Calculated properties

Compound  Symmetry  Case  Theory  Result  experiment
TiNiSi-type MnCoSi  -  uniaxial strain ∥ [010]: -1%  PBEsol+DMFT  maximum long-time d-shell magnetic moment in the paramagnetic phase 2.901 μ_B; largest instantaneous d-electron local moment 3.204 μ_B  -
cubic ZrPt7  Fm-3m  -  PET-OMAD-S (machine-learned potential)  bulk modulus 242 GPa  -
rhombohedral ordered Ta0.5Nb0.5Mo6  R-3  +1.5% biaxial strain parallel to (0001)  r2SCAN+SOC  near-Fermi-level density of states (DOS, window half-width ≈ 0.4 eV) 0.520 states/eV per atom  -
orthorhombic Zr2NbMn2  Immm  -  r²SCAN  V/N 17.2 A^3/atom  -
KCdBiBr6  P312  -  LDA  enthalpy of formation -1.28 eV per atom  -
orthorhombic AgAuGa2Se4  Ama2  -  r²SCAN  enthalpy of formation -0.39 eV per atom  -
orthorhombic NbRu4Al3  Cmmm  -  PET-MAD-S 1.6 (machine-learned potential)  energy relative to the P4/mmm ordering 28.25 meV/atom  -
orthorhombic La2NiSb  Pnma  -  HSE06  near-Fermi-level density of states (DOS, window half-width ≈ 0.4 eV) 0.613 states/eV per atom  -
rhombohedral CdAl4Sb4Se  R3m  uniaxial strain ∥ [11-20]: -1.2%  PET-MAD-S 1.6+D3(BJ) (machine-learned potential)  V/N 28.7 A^3/atom  -
Ni3Co  P63/mmc  +2.4% biaxial strain in the (0001) plane  PBEsol  net magnetization 0.93 μB/atom  unstrained Ni3Co (alloy, Fm-3m): saturation moment per atom = 0.9625 μB (magnetic induction)
rhombohedral Zr2TiS3Se3  R3  uniaxial strain ∥ [11-20]: +0.5%  r2SCAN+D3(BJ)  V/N 23.0 A^3/atom  -
hexagonal Pd2Pb  P63/mmc  -  r2SCAN-L  V/N 18.4 A^3/atom  -